Calculated properties

[SOGGA] rock-salt NSc [Fm3̄m, #225], under uniaxial strain of +3% in the [111] direction: lowest optical-branch frequency at the BZ center (negative for an imaginary mode) = 288.0 cm-1
[GGA-PBEsol] CHfNTi [R3m, #160], at the lattice parameters of VTiCN: basal-plane resistivity due to electron-phonon scattering at 300 K = 7.042 μΩ·cm, phonon contribution to the c-axis resistivity at 300 K = 6.489 μΩ·cm, electron-phonon coupling constant λ = 0.368, mean free path of electrons at 300 K = 13.36 nm
[HSE] C₂Hf₂Ta [R3̄m, #166], at the lattice parameters of Hf₂ZrC₂: theoretical band gap = 0.00 eV
[r²SCAN] FeO₃Sr₂ [Immm, #71]: largest on-site spin moment = 3.473 μ_B; vs measured: FeO3Sr2 (phase not stated): ordered moment 3.1 μB (for Fe)
[GGA-PBEsol] NbRuSi [I4mm, #107]: N(E) within ~0.2 eV of E_F = 0.618 states/eV per atom, avg. Fermi velocity v_F = 3.832 10⁵ m/s, G_H = 106.8 GPa, VRH-averaged elastic modulus E = 278.3 GPa, elastic modulus C11 = 423.9 GPa, elastic modulus C12 = 123.2 GPa
[HSE] KRb₃Se₂ [P4̄m2, #115], at the lattice parameters of Rb₃KS₂: theoretical minimum vertical band gap = 2.975 eV
[GFN1-xTB (tight binding)] Al₂In₃P₅ [I4̄m2, #119]: volume per atom = 24.4 Å^3/atom
[r²SCAN] Hf₂O₇Y₂ [C2/m, #12]: heat of formation = -3.84 eV per atom
[GGA-PBEsol] CCdN₂ [R3̄m, #166], biaxially strained by -0.8% in the (112̄0) plane: E(ε) − E(0) = 1.025 meV atom⁻¹, ⟨σ_∥⟩ (tension positive) = -1.528 GPa
[r²SCAN] CaSc2O4 [Fd-3m]: average electron effective mass = 0.88 m_e
[r²SCAN] Cu₂PdZr₂ [I4/mmm, #139]: theoretical band gap = 0.00 eV
[r²SCAN] SrZn2Ga3 [P6/mmm]: ρλ figure of merit for c-axis transport = 10.68 10⁻¹⁶ Ω m²
[r²SCAN] NbPbRh [F4̄3m, #216] (remark: doubtful): directional harmonic mean hole mass ⟨1/m_h*⟩⁻¹ = 0.449 m_e
[r²SCAN] NiZrO3 [R-3]: lowest optical-branch frequency at the BZ center (negative for an imaginary mode) = 169.1 cm-1
[GGA-PBEsol] AgBrI₅Sr [P1, #1]: N(E) within ~0.4 eV of E_F = 0.387 states/eV per atom, G_H = 4.28 GPa, VRH-averaged elastic modulus E = 11.17 GPa, highest Γ-point phonon frequency of the simulation cell = 164.9 cm-1, ΔH_mix relative to SrAgBr₆ (P1̄) and SrAgI₆ (P1̄) = 12.34 meV atom⁻¹, ν_VRH = 0.306
[rVV10] CuSeO3 [P-1], at 6 GPa (remark: not the ground state): volume per atom = 11.7 Å^3/atom; vs measured: CuSeO3 (P21/c) at ambient pressure: volume 13.36 Å³/atom (diffraction)